DFT results

PBE predicts that 3C-SiC (space group F-43m) (+1.5% uniaxial deformation along [110]) has a density of 3.123 g/cm³, a mean distance to the nearest neighbour of 1.900 Å, a shortest distance from C to its first shell of neighbours of 1.900 Å, a longest distance from C to its first shell of neighbours of 1.912 Å and a mean transverse strain of -0.227 %. Experimentally, unstrained SiC (β, cubic, F-43m) has a density of 3.21 g/cm³ (theoretical).

SevenNet-l3i5 (machine-learned potential) gives Mg3CdZn4O8 (space group Pm) (-1% uniaxial deformation along [001]) an energy relative to the unstrained cell of 0.570 meV/atom and a uniaxial stress, positive in tension of -1.413 GPa.

PBE predicts that B2 LiAu (+3% [001]/[110] shear strain) has a density of states within about 0.2 eV of the Fermi level of 0.248 states/eV per atom.

r2SCAN+rVV10 gives 1T-HfS2 a calculated smallest direct gap of 2.220 eV.

PBEsol gives LaSO (space group Cmce) (+1.5% uniaxial deformation along [100]) a lattice constant a of 13.36 Å, a lattice constant b of 5.847 Å, a lattice constant c of 5.843 Å, a density of 5.443 g/cm³, a mean distance to the nearest neighbour of 2.286 Å and a shortest distance from La to its first shell of neighbours of 2.373 Å. Measurements on LaSO (Cmce) find a = 13.215, b = 5.943, c = 5.938 Å (diffraction, on the paper's own axes).

MACE-MPA-0 (machine-learned potential) predicts that Mg2GeSiO6 (space group R3) (100% unlike-species pairs, R3 ordering) has a volume of 9.2 Å³ per atom.

GW (G0W0 from PBEsol) predicts that t-ZrO2 (under biaxial strain of -3% in the (001) plane) has a calculated band gap of 5.91 eV. In the lab, unstrained ZrO2 (tetragonal, P42/nmc) shows a band gap of 5.8 eV.

PBEsol predicts that InCu7O4 (space group C2/m) (under biaxial strain of -3% in the (001) plane) has a lowest optical phonon at the zone centre (negative if imaginary) of 31.60 cm⁻¹.